Simulation summary

Crystal; Space group; Case; Method; Volume [Å³ per atom]; experiment
cubic Ag; Fm-3m; +1.5% biaxial strain in the (110) plane; EAM (force field); 17.4; unstrained Ag (Fm-3m): volume = 17.06 Å³/atom (diffraction)
rhombohedral MnCo4In3; R-3m; -; PET-OMat-S (machine-learned potential); 14.4; -